Calculated properties

formula; symmetry; experiment; method; formation energy per atom [eV/atom]
Rb2GdCl5; Cmcm; -; r²SCAN+rVV10; -2.53
Rb2Mn8Se9; C2/m; -; DFT (PBE); -0.65
ThPb; P4/mmm; -; r2SCAN meta-GGA; -0.39
RbCaCl3; Pnma; -; r2SCAN meta-GGA; -2.58
NiCoF5; Cc; -; r²SCAN+U; -2.15
Hf6IrPbBi; P-6; -; r2SCAN meta-GGA; -0.40
RbPaSe3; Pm-3m; -; r²SCAN+rVV10; -1.58
CuCo3GaSe5; C222; -; r2SCAN meta-GGA; -0.41
vacancy-ordered double perovskite cesium hexaiodotitanate; -; -; r²SCAN+rVV10; -1.33
KAg(IO3)2; P-1; -; r2SCAN meta-GGA; -0.60
disodium diselenide (Na2Se2); P63/mmc; formation enthalpy = -193.9 kJ/mol for NaSe (reaction calorimetry in liquid ammonia); HSEsol; -0.93
LiLaTiO4; P4/nmm; -; HSE06 hybrid DFT; -3.18
Fe6AlSi; P4/mmm; -; DFT (PBE); -0.25
Ba2CuPdO4; C2/m; -; r2SCAN meta-GGA; -1.81
Sr3Fe2ScO8; P4/mmm; -; r2SCAN meta-GGA; -2.62
Gd4Ag15In5; Cm; -; r2SCAN meta-GGA; -0.22